[PBE+D3(BJ)] Mo2S3Te (Imm2), P = 4 GPa: volume = 17.9 Å³/atom
[vdW-DF-C09] HfMo3N4 (Cmmm): volume = 10.4 Å³/atom
[MACE-MPA-0 (machine-learned potential)] Sr2HfRuO6 (P4/mcc), (001) in-plane biaxial strain of -1.2%: volume = 13.1 Å³/atom
[PET-MAD-S 1.6+D3(BJ) (machine-learned potential)] S (P3_221), uniaxial strain ∥ [1-100]: +1.5%: volume = 25.2 Å³/atom [experiment: unstrained S (Fddd): volume = 25.76 Å³/atom (298 K, diffraction)]
[LDA] VCuCl2F (P2/m) (remark: not the ground state): volume = 16.4 Å³/atom
[PBE+D3(BJ)+SOC] SnO (Pmn21), -0.5% biaxial strain in the (010) plane (remark: doubtful: it relaxed to a cell whose proportions differ from the given one's by over 8%): volume = 17.4 Å³/atom [experiment: unstrained SnO (P4/nmm): volume = 17.48 Å³/atom (diffraction)]
[vdW-DF2] BN (P-6m2): volume = 9.6 Å³/atom [experiment: BN (F-43m): volume = 5.91 Å³/atom (diffraction)]
[PET-OMat-S (machine-learned potential)] Co2Ni3CuAl6 (Cm), -4.5% uniaxial strain along [001]: volume = 11.9 Å³/atom
[GFN1-xTB (tight binding)] SiGe (R3m): volume = 23.1 Å³/atom
[PBE] SbNbO4 (Pnna): volume = 14.2 Å³/atom [experiment: SbNbO4 (Pna21): volume = 13.47 Å³/atom (diffraction)]
[MACE-MPA-0 (machine-learned potential)] Fe7Co3Pd3Ni (P4mm): volume = 12.7 Å³/atom
[r2SCAN] NiO (Fm-3m), (001) in-plane biaxial strain of +2% (remark: not the ground state; doubtful): volume = 9.4 Å³/atom [experiment: unstrained NiO (Fm-3m): volume = 9.11 Å³/atom (diffraction)]
[PBEsol] Ir3Ni5 (Cmm2): volume = 11.9 Å³/atom
[PET-OMat-S (machine-learned potential)] Sn2CGe (R3m): volume = 22.8 Å³/atom
[PBE+D3(BJ)] ZrSnAs2I2 (P2/m), +2% biaxial strain in the (100) plane: volume = 30.0 Å³/atom
[PET-OMat-S+D3(BJ) (machine-learned potential)] WMoS2Se2 (P3m1), (0001) in-plane biaxial strain of +0.5%: volume = 18.7 Å³/atom
[GFN1-xTB (tight binding)] Ga3AlP2As2 (Pm), (001) in-plane biaxial strain of -0.8%: volume = 22.5 Å³/atom
[PW91] cubic CsHgCl3 (Pm-3m): volume = 31.2 Å³/atom [experiment: volume = 32.20 Å³/atom (diffraction)]
[PBEsol] Pb3Ti2SnO9 (Cm): volume = 12.8 Å³/atom
[PBEsol] Mg3ZnO4 (P4/mmm), at 5 GPa: volume = 9.2 Å³/atom
[PET-OMat-S (machine-learned potential)] Li3Ni2SbO6 (C2/m): volume = 9.6 Å³/atom [experiment: volume = 9.40 Å³/atom (298 K, diffraction)]
[PBEsol] Ni (P6_3/mmc), NM calculation: volume = 10.3 Å³/atom [experiment: Ni (Fm-3m): volume = 10.94 Å³/atom (293 K, diffraction)]
[PET-MAD-S 1.6 (machine-learned potential)] Ba2BiTaO6 (R-3), -3% biaxial strain in the (0001) plane: volume = 15.3 Å³/atom
[PBEsol] VW3Ge2Si6 (Cm): volume = 13.6 Å³/atom